Calculated properties

DFT-PBE predicts that Cu1 F4 K2 in C2/m (fixed K2AgF4 cell) has a calculated E_g of 0.41 eV.

PBEsol+U predicts that ScCu2GaO4 in P-3m1 (+3% biaxial strain in the (0001) plane) has an electron band mass of 0.42 m_0.

DFT-PBE predicts that Co1 Ni3 Si4 Ti4 in Pm ((001) biaxial strain, ε = +2%) has a cell length a of 6.277 Å, a cell parameter along the b axis of 3.734 Å, a cell parameter along the c axis of 6.912 Å, a mass per unit volume of 5.523 g/cm^3, an average nearest-neighbor distance of 2.413 Å and a shortest Si nearest-neighbour distance of 2.297 Å.

DFT-PBE predicts that As1 Cd1 Mg2 P1 in P3m1 (under biaxial strain of +2.4% in the (0001) plane, other dimensions fixed) has an E(ε) − E(0) of 10.11 meV/atom and an average of the two in-plane principal stresses (tension taken as positive) of 3.148 GPa.

DFT-PBEsol predicts that Cu2 F1 N1 in P-4m2 ((001) biaxial strain, ε = -0.8%) has a DOS within ~0.2 eV of E_F of 0.326 states/eV per atom and an average band velocity magnitude at E_F of 3.522 10⁵ m/s.

DFT-HSE06 predicts that Hf1 O8 Ti1 Zr2 in C222 (under biaxial strain of +3% in the (001) plane, other dimensions fixed) has a calculated lowest direct bandgap of 4.429 eV.

DFT-PBE predicts that Bi1 Ca4 In1 in P4mm has a lowest optical-branch frequency at the BZ center (negative for an imaginary mode) of 54.02 1/cm.

DFT-r2SCAN predicts that Ag1 F3 Mn1 in Pm-3m (remark: not the ground state; doubtful) has a DOS within ~0.4 eV of E_F of 0.188 states/eV per atom.

DFT-PBEsol predicts that orthorhombic CrB ((001) biaxial strain, ε = +0.8%) has a cell length a of 2.916 Å, a cell parameter along the b axis of 7.836 Å, a cell parameter along the c axis of 2.881 Å, a mass per unit volume of 6.338 g/cm^3, an average nearest-neighbor distance of 1.955 Å and a shortest Cr nearest-neighbour distance of 2.143 Å. As measured, CrB (Cmcm) has a = 2.978, b = 7.87, c = 2.935 Å (on the paper's own axes). As measured, unstrained CrB (orthorhombic (ξ), Cmcm) has a density of 6.05 g/cm³ (pycnometry).

DFT (LDA) gives Ag2 Cd1 Sn1 in Fm-3m (under an applied pressure of 12 GPa) (remark: doubtful) an average band velocity magnitude at E_F of 10.00 10⁵ m/s.

MACE-MPA-0 (machine-learned potential) predicts that Ni1 O1 in R-3m has a Voigt–Reuss–Hill shear modulus of 116.8 GPa, a Young's modulus (Voigt–Reuss–Hill average) of 293.2 GPa, an isotropic Poisson ratio (VRH) of 0.255, a polycrystalline longitudinal elastic wave velocity v_l of 7.409 km/s, a S-wave velocity of the polycrystalline material of 4.250 km/s and a Debye temperature Θ_D from the average sound velocity of 661.6 K. Measurements on Ni1 O1 (R-3m) find a shear modulus of 90.5 GPa (trigonal, single crystal, 296 K, Hill average from single-crystal constants, ultrasonic pulse), a Young's modulus of 231.9 GPa (single crystal, 298 K, Voigt-Reuss-Hill average of measured pseudocubic elastic constants), a Poisson's ratio of 0.28 (single crystal, 298 K, Voigt-Reuss-Hill average of measured pseudocubic elastic constants), a longitudinal speed of sound of 6.58 km/s (trigonal, single crystal, 296 K, Hill average from single-crystal constants, ultrasonic pulse), a transverse speed of sound of 3.614 km/s (trigonal, single crystal, 300 K, Hill average from single-crystal constants, ultrasonic pulse) and a Debye temperature of 571.8 K (trigonal, single crystal, 300 K, from elastic constants, ultrasonic pulse).

DFT-PBE gives Co4 Fe2 In1 Si1 in R-3m ((0001) biaxial strain, ε = +3%) a net magnetic moment μ of 1.37 μ_B/atom.

PET-MAD-S 1.6 (machine-learned potential) predicts that Ag3 Au3 Sn2 in Pmm2 has a cell volume per atom of 19.6 Å³/atom.

DFT-r2SCAN predicts that La1 Na1 O6 Zr2 in Cmmm has a cell volume per atom of 13.6 Å³/atom.

DFT-PBEsol gives Al4 Co1 Mn1 Ni4 in P4mm (remark: doubtful: it includes the strain energy of another functional's geometry) an enthalpy of formation of -0.50 eV atom⁻¹.

revPBE predicts that a two-dimensional crystal of Bi1 Sb1 Se1 Te2 (remark: doubtful) has an E_vac − E_VBM of 5.16 eV.